Simulation summary

PBEsol0 predicts that trigonal RbCaSbI$_{6}$ (P312) has a calculated bandgap of 3.94 eV.
PBEsol predicts that hexagonal gold rhodium sulfide AuRhS$_{2}$ (P6$_{3}$/mmc) has an elastic-constant Debye temperature T$_{D}$ of 255.8 K.
r2SCAN predicts that tetragonal Ir-Cu-Al compound Ir$_{3}$CuAl$_{4}$ (I4/mmm) (I4/mmm order with 42% unlike pairs) has a formation energy of -0.84 eV per atom.
MACE-MPA-0 (machine-learned potential) gives AgAu (R-3m) a volume of 18.0 Å^3/atom.
PBEsol predicts that W8Pt (I4/mmm) (at 8 GPa) has a calculated bandgap of 0.00 eV.
HSE06 gives trigonal Hf-Co-Cu-Al compound Hf$_{2}$CoCu$_{3}$Al$_{2}$ (P3m1) (+1.6% uniaxial strain along [11-20]) a calculated bandgap of 0.00 eV.
r2SCAN predicts that rhombohedral Pt$_{2}$Ge$_{3}$Se$_{5}$ (R$\bar{3}$m) (at 6 GPa) has a dilatation ΔV/V of -5.986 %.
PBEsol+DMFT gives cubic Hf-Pt-Ni compound HfPtNi$_{4}$ (F$\bar{4}$3m) (+3.38% shear strain between [001] and [110]) a largest screened d-shell local moment in the paramagnetic phase of 0.146 μ_B, a largest instantaneous d-electron local moment of 1.029 μ_B and a quasiparticle mass enhancement factor m*/m$_{b}$ of 1.537.
r2SCAN+rVV10 gives trigonal manganese selenide MnSe (P$\bar{3}$m1) (-2% biaxial strain in the (0001) plane) a magnetic moment per atom of 0.00 Bohr magnetons per atom.
PBEsol gives BeMnSe2 (I-42d) (remark: doubtful) an orientationally averaged effective hole mass (harmonic average) of 1.716 mₑ.
PBE0 predicts that rhombohedral ordered Mg$_{0.5}$Hg$_{0.5}$S$_{0.25}$Se$_{0.75}$ (R3m) has a calculated minimum direct energy gap of 1.523 eV.
r2SCAN+D3(BJ) predicts that monoclinic SiSe$_{2}$ (P2$_{1}$/c) has a formation energy of -0.50 eV per atom. When SiSe2 (phase not stated) is measured, the formation enthalpy is -177.6 kJ/mol, or -0.6136 eV/atom (single crystal, 298.15 K, fluorine combustion calorimetry).
HSE06 gives RhPtAgAl (F-43m) (at 10 GPa) a calculated bandgap of 0.00 eV.
HSE06 gives orthorhombic silver tin thallium sulfide AgSnTlS$_{3}$ (Cmcm) (-0.8% biaxial strain in the (001) plane) a calculated minimum direct energy gap of 1.084 eV and a median photon energy hν for optical transitions of 4.147 eV.
PBEsol gives vacancy-ordered double perovskite Cl6Cs2Pt (+0.8% uniaxial strain along [110]) a volume of 29.6 Å^3/atom. Experiment gives unstrained Cl6Cs2Pt (Fm-3m) a volume of 29.35 Å³/atom (diffraction).
MN15 predicts that rhombohedral beryllium mercury sulfide BeHg$_{3}$S$_{4}$ (R3m) has a calculated bandgap of 2.45 eV.
SCAN gives orthorhombic ordered Ta$_{1.5}$Nb$_{1.5}$W (Imm2) (at 12 GPa) an average DOS within approximately ±0.2 eV of the Fermi level of 0.966 states/eV per atom.
PBEsol gives tetragonal titanium platinum germanide TiPtGe (P4/nmm) (+1.5% biaxial strain in the (001) plane) a calculated bandgap of 0.00 eV.
rev-vdW-DF2 predicts that CrCu2 (I4/mmm) (on the lattice of CrAu2) has an average DOS within approximately ±0.4 eV of the Fermi level of 0.576 states/eV per atom and a largest local spin magnetic moment μ$_{spin}$ of 3.505 μ_B.
r2SCAN+D3(BJ) predicts that C7H7IN2O (P-1) has a volume of 11.5 Å^3/atom.
GLLB-SC gives orthorhombic tin zirconium oxide SnZrO$_{3}$ (Amm2) (-0.5% biaxial strain in the (010) plane) an orientationally averaged effective hole mass (harmonic average) of 0.600 mₑ.
r2SCAN gives Co8Pt (I4/mmm) (+0.5% uniaxial strain along [110]) an average DOS within approximately ±0.2 eV of the Fermi level of 0.784 states/eV per atom, a spin polarisation near the Fermi level of -67.53 % and a largest local spin magnetic moment μ$_{spin}$ of 1.892 μ_B.
N12 gives monoclinic zirconium titanium platinum selenide Zr$_{2}$TiPtSe$_{8}$ (P2/m) (at 2 GPa) a calculated bandgap of 0.00 eV.
r2SCAN gives Sn3Ge2Si3 (P3m1) a calculated bandgap of 0.00 eV.
HSE06 gives rhombohedral Pb$_{2}$SiC (R3m) a calculated bandgap of 0.00 eV.
HSE06 predicts that orthorhombic Fe-Co-Al compound Fe$_{7}$Co$_{2}$Al$_{3}$ (Immm) (Immm order with 67% unlike pairs) has a calculated bandgap of 0.00 eV.
rSCAN predicts that tetragonal Ir-Pt-Cu-Al compound IrPtCuAl$_{6}$ (P4mm) has a calculated bandgap of 0.00 eV.
r2SCAN+rVV10 gives monoclinic InSb$_{3}$STe$_{5}$ (Cm) an average electron effective mass of 0.20 mₑ.
r2SCAN gives hexagonal Zr-Ag-Ga compound ZrAgGa (P6$_{3}$/mmc) a calculated density of 8.135 g/cm^3, a mean nearest-neighbor separation of 2.745 Å, a unit-cell edge length a of 4.505 Å, a unit-cell parameter c of 6.244 Å and an average distance from the Ag site to its 3 nearest neighbors of 2.601 Å.
r2SCAN predicts that orthorhombic ordered Ba$_{0.25}$Sr$_{0.75}$TiO$_{3}$ (Amm2) (on the lattice of BaSr3Zr4O12) has a mean nearest-neighbor separation of 2.092 Å and an average distance from the Ti site to its 6 nearest neighbors of 2.079 Å.
WC predicts that trigonal molybdenum chromium ruthenium nitride Mo$_{2}$CrRuN$_{4}$ (P$\bar{3}$m1) (P-3m1 order with 18% unlike pairs) has a calculated bandgap of 0.00 eV.
PBEsol gives monoclinic Au-In-Ga compound Au$_{7}$In$_{2}$Ga$_{2}$ (C2/m) (-0.5% biaxial strain in the (001) plane) an average DOS within approximately ±0.4 eV of the Fermi level of 0.289 states/eV per atom, a strain energy of 0.304 meV/atom and an average in-plane stress (tensile positive) of -0.478 GPa.